DFT results

CoAg2Al2 (Imm2) | PBEsol | electronic density of states near the Fermi level (within about 0.2 eV) 0.424 states/eV per atom
tetragonal Ti$_2$Co (I4/mmm, No. 139), ε_[110] = +1.2%, uniaxial | HSE03 | mean atomic volume 14.9 A^3/atom; vs experiment: unstrained Ti2Co (Fd-3m): volume 12.70 Å³/atom (diffraction)
Sn5Si4C (Imm2) | r²SCAN | mean atomic volume 24.2 A^3/atom
trigonal BaZnO$_2$ (P3$_1$21, No. 152), ε_[0001] = +1%, uniaxial | PBEsol | conduction-band effective mass 0.37 m₀
trigonal NbMoSe$_4$ (P$\bar{3}$m1, No. 164), ε_[11$\bar{2}$0] = +1.5%, uniaxial | r²SCAN+D3(BJ) | average lateral strain -0.332 %
tetragonal Nb$_2$Mn$_4$GeSi (P4/mmm, No. 123) | LDA | electronic density of states near the Fermi level (within about 0.2 eV) 1.011 states/eV per atom | maximum local spin moment 0.000 μB
rhombohedral Cd$_5$Hg$_2$Te$_7$ (R3m, No. 160) | HSE06 | calculated density 6.232 g/cm^3 | average nearest-neighbor distance 2.841 angstrom | unit-cell parameter a 4.642 angstrom | c-axis lattice parameter 79.53 angstrom | Hg-site bond length averaged over the 4 nearest neighbours 2.842 angstrom
tetragonal LiAsO$_2$ (P4/nmm, No. 129) | DD-RSH-CAM | absorption edge at α = 10 μm⁻¹ 1.938 eV | reflectance R at λ = 589 nm 29.11 % | optical constant n at 589 nm 3.007 | optical constant k at λ = 589 nm 0.954 | optical constant n at 193 nm 1.510 | optical constant k at λ = 193 nm 1.292
monoclinic Ir$_2$Sn$_2$SeS (Pc, No. 7) | HSE06 | calculated band gap 1.07 eV
face-centered cubic Ta | RPA@r²SCAN | energy relative to the Pm$\bar{3}$n phase 208.1 meV/atom
Ti8NiZn3 (P4/mmm) | PET-OMat-S (machine-learned potential) | modulus of rigidity (Hill average) 51.01 GPa | polycrystalline Young's modulus (Hill) 132.6 GPa | C$_{11}$ 173.2 GPa | C$_{12}$ 62.69 GPa | C$_{13}$ 96.72 GPa | C$_{33}$ 132.5 GPa
Al4GeSb2Se (I-42m), on the lattice of Ga4GeSb2Se | r²SCAN | calculated band gap 1.11 eV
monoclinic TiWCoAl$_6$ (P2, No. 3) | vdW-DF2 | electronic density of states near the Fermi level (within about 0.2 eV) 0.637 states/eV per atom
monoclinic SrTaBr$_7$ (P2$_1$/m, No. 11) | PBEsol | mean atomic volume 38.8 A^3/atom
monoclinic Cu$_2$Sn$_2$PBi$_3$ (C2, No. 5) | SOGGA | calculated band gap 0.00 eV
tetragonal AgAl$_3$Bi$_2$Se$_2$ (P$\bar{4}$m2, No. 115) | HSE06 | calculated density 5.597 g/cm^3 | average nearest-neighbor distance 2.596 angstrom | unit-cell parameter a 4.289 angstrom | c-axis lattice parameter 12.33 angstrom | Bi-site bond length averaged over the 4 nearest neighbours 2.697 angstrom
monoclinic Ni$_4$Au$_3$In$_3$ (P2/m, No. 10) | r²SCAN | incompressibility 129 GPa
tetragonal HfTiN (P4/nmm, No. 129) | r²SCAN | electronic density of states near the Fermi level (within about 0.2 eV) 0.479 states/eV per atom | modulus of rigidity (Hill average) 119.8 GPa | polycrystalline Young's modulus (Hill) 299.3 GPa | C$_{11}$ 351.1 GPa | C$_{12}$ 147.0 GPa | C$_{13}$ 131.1 GPa
trigonal Ta$_3$VC$_2$P$_2$ (P$\bar{3}$m1, No. 164) | HSE06 | mean atomic volume 12.7 A^3/atom
monoclinic Hf$_4$ZrS$_{10}$ (C2/m, No. 12), shear strain of +1.5% between the [010] and [001] directions | r²SCAN+D3(BJ) | average nearest-neighbor distance 2.531 angstrom | d$_{min}$(Zr–first shell) 2.550 angstrom | distance from Zr to its farthest first-shell neighbor 2.565 angstrom
tetragonal BaMoO$_4$ (I4$_1$/a, No. 88), under 16 GPa | HSE06+BSE | lowest direct exciton binding energy 1.714 eV | lowest bright exciton energy 4.046 eV | 589 nm refractive index with excitonic contributions included 2.057
orthorhombic C$_2$H$_3$P (Cmc2$_1$, No. 36), in the C$_2$H$_3$As lattice | HSE06+D3 | calculated band gap 4.78 eV
rhombohedral Co$_2$Ru$_2$Ni$_3$ (R3m, No. 160) | BEEF-vdW | magnetic moment per atom 0.65 Bohr magnetons per atom
orthorhombic Ca$_2$C$_3$ (Pnnm, No. 58) | DD-PBE0 | calculated direct band gap 2.884 eV